Simulation summary

Compound & Space group & Functional & Remark & Theoretical band gap [eV] & experimental value \\
\hline
NdBiO3 & R3c & HSE06 & 4f levels left out & 4.41 & - \\
ScGaO3 & P63cm & an optimally tuned hybrid with spin-orbit coupling & - & 5.76 & - \\
Ni4SnAs3 & Imm2 & r2SCAN & - & 0.00 & - \\
ZrTi4N2 & R-3m & r2SCAN+D4 & - & 0.00 & - \\
LiN & Immm & HSE06 & - & 0.00 & - \\
MgTe & F-43m & HSE06 & - & 3.33 & band gap = 3.6 eV \\
wurtzite gallium arsenide & P6_3mc & DD-RSH-CAM with spin-orbit coupling & - & 1.41 & GaAs (cubic, F-43m): band gap = 1.4 eV (298 K) \\
α-silver orthovanadate & - & HSE06 & - & 1.98 & - \\